Simulation summary

Crystal & Space group & Case & Method & Remark & Result & measured \\
\hline
WS2, doped with 10^19.6 cm⁻³ Nb, grown at 600 °C with anion share 0 & - & - & HSE06 defect energies with mass action & in holes, at the solubility limit & log10 doping limit (cm⁻³) 18.41 & - \\
rhombohedral Ga7ZnTe8 & R3m & - & r2SCAN & - & maximum atomic magnetic moment μ_max 0.16 μ_B; μ0M 0.00 T; abs((N_↑ − N_↓)/(N_↑ + N_↓)) at EF 0.0 %; energy of the lowest non-ferromagnetic order relative to the ferromagnetic state -19 meV per magnetic atom & - \\
Ge, doped with 10^20.05 cm⁻³ Ga, grown at 700 °C & - & - & our DFT code (r2SCAN) & in holes, at the solubility limit & log10 doping limit (cm⁻³) 20.82 & - \\
rhombohedral Al3CoO6 & R-3 & (10-14) surface, spin-unpolarized & r2SCAN & - & E_vac − E_VBM 5.65 eV & - \\
monoclinic Fe2CuS6 & P2_1/c & - & r2SCAN+rVV10 & the magnetic order is undecided & magnetic moment 0.05 μB/atom & - \\
Cd(IO3)2 & C2/c & - & r2SCAN+rVV10 & - & crystal density 6.02 g cm⁻³; decomposition energy (negative if stable) 29 meV atom⁻¹; E_coh 2.99 eV atom⁻¹ & Cd(IO3)2 (phase not stated): density 6.48 g/cm³ (298 K) \\
Tl3AlF6 & C2/m & - & r2SCAN+rVV10 & - & mean atomic volume 16.7 Å³ per atom & - \\
Zn2GeO4 & I-42d & - & PBEsol & - & mean atomic volume 12.0 Å³ per atom & Zn2GeO4 (R-3): volume 13.41 Å³/atom (diffraction) \\
Li4ZnBeO4 & I-42m & - & r2SCAN & - & magnetic moment 0.00 μB/atom & - \\
orthorhombic CsSiN2H & Cmce & - & r2SCAN+rVV10 & - & crystal density 4.14 g cm⁻³; E_coh 4.34 eV atom⁻¹ & - \\
cubic USi3 & Pm-3m & (211) surface & r2SCAN & - & E_vac − EF 3.75 eV & - \\
CsC2 & P63/mmc & no spin & r2SCAN+rVV10 & - & crystal density 3.08 g cm⁻³; E_coh 5.41 eV atom⁻¹; density of states at the Fermi level 0.45 per eV per atom & - \\
Si with an initial P concentration of 5×10²⁰ cm⁻³ to a depth of 29 nm and a bulk Ga concentration of 3×10¹⁷ cm⁻³ after 0.0033 s of diffusion at 1250 °C & - & - & VASP (r2SCAN) with the Fermi model & - & dopant drive-in 14.8 nm; sheet resistance Rsq 147 Ω/sq; doping abruptness at the junction 1.22 nm/decade; surface concentration of electrically active dopant 32.3 10¹⁹ cm⁻³ & - \\
WSe2 with 30% WS2, doped with 10^20.7 cm⁻³ Nb, grown at 950 °C with anion share 0.9 & - & - & our DFT code (r2SCAN) & - & log₁₀ of the valence-band hole concentration in cm⁻³ 20.70; acceptor ionisation energy 0.0905 eV; supersaturation Δμ -0.0135 eV & - \\
LaCuBeAs2 & P3m1 & - & r2SCAN & - & mean atomic volume 19.8 Å³ per atom & - \\
monoclinic Nb2Ba5O10 & C2 & - & BEEF-vdW & - & calculated smallest valence-to-conduction band separation at the same k-point 2.99 eV & - \\
GaOCl & Pca21 & (010) surface & band alignment in G0W0 (on r2SCAN's bands) & - & IP (G0W0) 10.24 eV; depth of the G0W0 conduction band minimum below the vacuum level at the most stable surface 4.20 eV & - \\
NaIr2As2 & I4/mmm & - & r2SCAN & - & mean atomic volume 19.8 Å³ per atom & - \\
double perovskite BiNaCs2Cl6 & - & (311) surface & vdW-DF3-opt2 & - & surface energy γ 0.38 J/m^2 & - \\
orthorhombic ThBaO3 & Pnma & - & r2SCAN+rVV10 & - & heat of formation -3.68 eV atom⁻¹ & - \\
tetragonal Sn3IrTh & I4mm & - & r2SCAN+rVV10 & - & magnetic moment 0.00 μB/atom & - \\
GaN defect structure 702406 (atoms added: 1 F, 1 N and 1 Si, atoms removed: 1 Ga) & - & - & r2SCAN & - & energy change from the start -1.24 eV & - \\
Si: the Si(001) surface with 1 B, 1 P and 3 H added, and 1 Si removed, structure 76a6ea & - & - & our DFT code (PBEsol) & - & energy change from the start 0.12 eV & - \\
TlSc2InS4 & R-3m & - & r2SCAN+rVV10 & - & magnetic moment 0.00 μB/atom & - \\
orthorhombic BiCd2O6P & Cmc2_1 & - & r2SCAN & - & calculated band gap 3.16 eV & - \\
cubic WBe4O7 & F-43m & ion: Cu, by: interstitial, directions: 1 & r2SCAN (on a learned potential's structures, which DFT didn't relax again where its forces were small, with any size correction from that potential's own relaxations) & - & activation energy for interstitial copper hopping 2.64 eV & - \\
cubic Ir3Pa & Pm-3m & - & PBE & - & crystal density 19.70 g cm⁻³; decomposition energy (negative if stable) -244 meV atom⁻¹; E_coh 8.08 eV atom⁻¹; density of states at the Fermi level 0.47 per eV per atom & - \\
GaAs:Zn ([Zn] = 10^17.2 cm⁻³, growth temperature 900 °C, anion share 0.3) & - & - & VASP (PBEsol with hybrid band edges) & in holes, at the solubility limit & log10 doping limit (cm⁻³) 19.80 & - \\
monoclinic Cu3NiLaCa & Cm & - & r2SCAN & - & crystal density 6.38 g cm⁻³; decomposition energy (negative if stable) 52 meV atom⁻¹; E_coh 3.85 eV atom⁻¹; density of states at the Fermi level 0.45 per eV per atom & - \\
tetragonal RhLaGe & P4/nmm & - & r2SCAN & - & heat of formation -0.93 eV atom⁻¹ & - \\
orthorhombic PbPdBa & Pnma & (101) surface & r2SCAN & - & surface energy γ 0.47 J/m^2 & - \\
tetragonal PtPd2EuP & P4/nmm & - & r2SCAN & - & magnetic moment 1.33 μB/atom & - \\